Computed values

According to DFT (PBEsol), SnSiO4 in Cmmm (+2.4% biaxial strain in the (010) plane) has a lattice parameter a of 6.429 Å, a lattice constant b of 6.402 Å, a unit-cell parameter c of 3.027 Å, a ρ_calc of 5.618 g/cm3, a nearest-neighbor distance averaged over all atoms of 1.881 Å and a shortest O–neighbor distance in the first coordination shell of 1.814 Å.
According to DFT (PBEsol), a free-standing 2D crystal of NbReS4 has a lattice parameter a of 3.166 Å, a lattice constant b of 5.487 Å, a nearest-neighbor distance averaged over all atoms of 2.391 Å, a vertical height h between the lowest and highest atoms of 3.191 Å, a shortest Re–neighbor distance in the first coordination shell of 2.380 Å and a longest center-to-vertex distance in the Re coordination polyhedron of 2.387 Å.
According to DFT (PBEsol), InSe4V in P2_1/c, No. 14 (spin-paired calculation) has a lattice parameter a of 6.289 Å, a lattice constant b of 6.313 Å, a unit-cell parameter c of 6.313 Å, a ρ_calc of 6.382 g/cm3 and a nearest-neighbor distance averaged over all atoms of 2.480 Å.
At the PBE+D3(BJ) level, MoS3SeW in P3m1, No. 156 (-0.8% (0001) biaxial strain) shows a lattice parameter a of 3.157 Å, a unit-cell parameter c of 24.58 Å, a ρ_calc of 7.121 g/cm3, a nearest-neighbor distance averaged over all atoms of 2.421 Å, a shortest W–neighbor distance in the first coordination shell of 2.400 Å and a longest center-to-vertex distance in the W coordination polyhedron of 2.523 Å.
At the DFT (PBE) level, α-gallium(III) arsenate in P3_121, No. 152 shows a lattice parameter a of 5.115 Å, a unit-cell parameter c of 11.66 Å, a ρ_calc of 3.936 g/cm3, a nearest-neighbor distance averaged over all atoms of 1.740 Å, a shortest As–neighbor distance in the first coordination shell of 1.716 Å and a longest center-to-vertex distance in the As coordination polyhedron of 1.719 Å. As measured, GaAsO4 (P3121) has a = 4.993, c = 11.366 Å (293 K, diffraction) and a density of 4.2 g/cm³ (hexagonal).
At the rev-vdW-DF2 level, AlBN2 in P-6m2, No. 187 shows a lattice parameter a of 2.884 Å, a unit-cell parameter c of 6.341 Å, a ρ_calc of 2.393 g/cm3 and a nearest-neighbor distance averaged over all atoms of 1.665 Å.
According to DFT (PBEsol), orthorhombic barium dihydride has a lattice parameter a of 6.632 Å, a lattice constant b of 4.110 Å, a unit-cell parameter c of 7.703 Å, a ρ_calc of 4.408 g/cm3 and a nearest-neighbor distance averaged over all atoms of 2.626 Å. When BaH2 (Pnma) is measured, a = 6.81, b = 4.168, c = 7.87 Å (powder X-ray diffraction, on the paper's own axes) and the density is 4.156 g/cm³ (orthorhombic).
At the DFT (PBE) level, Ag6ZnIn in P4/mmm shows a lattice parameter a of 4.174 Å, a unit-cell parameter c of 8.281 Å, a ρ_calc of 9.523 g/cm3 and a nearest-neighbor distance averaged over all atoms of 2.896 Å.
According to DFT (PBE), GeMo3Ta3Zn in R3, No. 146 (+2.4% uniaxial strain parallel to [0001]) has a lattice parameter a of 7.107 Å, a unit-cell parameter c of 8.968 Å, a ρ_calc of 12.30 g/cm3, a nearest-neighbor distance averaged over all atoms of 2.589 Å, a shortest Mo–neighbor distance in the first coordination shell of 2.517 Å and a longest center-to-vertex distance in the Mo coordination polyhedron of 3.163 Å.
At the DFT (PBE) level, YNi2B2C in I4/mmm (-3% uniaxial strain along [001]) shows a lattice parameter a of 3.584 Å, a unit-cell parameter c of 10.09 Å, a ρ_calc of 6.148 g/cm3, a nearest-neighbor distance averaged over all atoms of 1.855 Å, a shortest Y–neighbor distance in the first coordination shell of 2.535 Å and a longest center-to-vertex distance in the Y coordination polyhedron of 2.535 Å. Measurements on unstrained YNi2B2C (body-centered tetragonal, I4/mmm) find a = 3.53, c = 10.57 Å (single crystal, x-ray diffraction).
According to DFT (PBEsol), FeCoB2 in P21/m has a lattice parameter a of 3.921 Å, a lattice constant b of 3.002 Å, a unit-cell parameter c of 5.182 Å, a ρ_calc of 7.425 g/cm3, a nearest-neighbor distance averaged over all atoms of 1.950 Å and a lattice angle β of the conventional cell of 90.65 °.
At the PBE+D3(BJ) level, aluminum chloride oxide (AlOCl) in Pmmn, No. 59 shows a lattice parameter a of 3.149 Å, a lattice constant b of 3.635 Å, a unit-cell parameter c of 7.825 Å, a ρ_calc of 2.908 g/cm3, a nearest-neighbor distance averaged over all atoms of 2.013 Å and a shortest O–neighbor distance in the first coordination shell of 1.869 Å. Experiment gives it a = 3.61, b = 3.62, c = 7.67 Å (diffraction, on the paper's own axes) and a density of 2.6 g/cm³ (powder, X-ray density, X-ray diffraction).
According to DFT (PBE), C2HfTi in P4/mmm, No. 123 has a lattice parameter a of 3.193 Å, a unit-cell parameter c of 4.500 Å, a ρ_calc of 9.060 g/cm3 and a nearest-neighbor distance averaged over all atoms of 2.250 Å.
At the DFT (PBE) level, Ge2HfNiSi2 in F222, No. 22 (pressurized to 1.5 GPa) shows a lattice parameter a of 4.994 Å, a lattice constant b of 8.138 Å, a unit-cell parameter c of 9.161 Å, a ρ_calc of 7.825 g/cm3, a nearest-neighbor distance averaged over all atoms of 2.677 Å and a shortest Ge–neighbor distance in the first coordination shell of 2.691 Å.
According to DFT (PBEsol), CdHgS5Zn3 in R3m, No. 160 has a lattice parameter a of 3.910 Å, a unit-cell parameter c of 48.66 Å, a ρ_calc of 5.175 g/cm3 and a nearest-neighbor distance averaged over all atoms of 2.361 Å.
According to PBE+D3(BJ), InGaSSe in P-6m2 (-3% uniaxial strain along [0001]) has a lattice parameter a of 3.820 Å, a unit-cell parameter c of 15.67 Å, a ρ_calc of 4.956 g/cm3, a nearest-neighbor distance averaged over all atoms of 2.508 Å, a shortest S–neighbor distance in the first coordination shell of 2.407 Å and a longest center-to-vertex distance in the S coordination polyhedron of 2.407 Å.
According to DFT (PBE), BiCdCr2 in Fmmm, No. 69 has a lattice parameter a of 8.040 Å, a lattice constant b of 8.541 Å and a unit-cell parameter c of 9.562 Å.
At the PBE+U level, BaCr2B2O7 in C2 shows a lattice parameter a of 8.794 Å, a lattice constant b of 5.052 Å, a unit-cell parameter c of 9.604 Å and a lattice angle β of the conventional cell of 116.4 °.
At the DFT (PBE) level, AlNi2Sb in Pmn2_1, No. 31 shows a lattice parameter a of 3.860 Å, a lattice constant b of 5.688 Å, a unit-cell parameter c of 5.451 Å, a ρ_calc of 7.386 g/cm3 and a nearest-neighbor distance averaged over all atoms of 2.482 Å.
At the r2SCAN meta-GGA level, Sb2Se5Sn2 in Cm, No. 8 (-3% uniaxial strain parallel to [100]) shows a lattice parameter a of 12.82 Å, a lattice constant b of 5.871 Å, a unit-cell parameter c of 9.206 Å, a ρ_calc of 5.708 g/cm3, a nearest-neighbor distance averaged over all atoms of 2.743 Å and a shortest Se–neighbor distance in the first coordination shell of 2.673 Å.
At the DFT (PBEsol) level, AgAu4CuSn6 in P3m1, No. 156 (+1.5% uniaxial strain parallel to [0001]) shows a lattice parameter a of 4.280 Å, a unit-cell parameter c of 16.56 Å, a ρ_calc of 10.56 g/cm3, a nearest-neighbor distance averaged over all atoms of 2.762 Å, a shortest Au–neighbor distance in the first coordination shell of 2.610 Å and a longest center-to-vertex distance in the Au coordination polyhedron of 2.857 Å.
At the DFT (PBEsol) level, Al4CoCuNi2 in Pmmm, No. 47 shows a lattice parameter a of 2.863 Å, a lattice constant b of 5.754 Å, a unit-cell parameter c of 5.795 Å, a ρ_calc of 6.049 g/cm3 and a nearest-neighbor distance averaged over all atoms of 2.477 Å.
According to rev-vdW-DF2, alpha-stannous selenide has a lattice parameter a of 11.71 Å, a lattice constant b of 4.208 Å, a unit-cell parameter c of 4.439 Å, a ρ_calc of 6.000 g/cm3, a nearest-neighbor distance averaged over all atoms of 2.777 Å and a min. NN distance for Sn of 2.777 Å. Measurements on it find a = 11.497, b = 4.151, c = 4.452 Å (powder XRD, on the paper's own axes) and a density of 6.179 g/cm³ (273 K).
According to DFT (PBEsol), Cu2SSe in P3m1 (-1.5% biaxial strain in the (0001) plane) has a lattice parameter a of 3.749 Å, a unit-cell parameter c of 17.00 Å, a ρ_calc of 5.731 g/cm3, a nearest-neighbor distance averaged over all atoms of 2.261 Å, a shortest S–neighbor distance in the first coordination shell of 2.118 Å and a longest center-to-vertex distance in the S coordination polyhedron of 2.288 Å.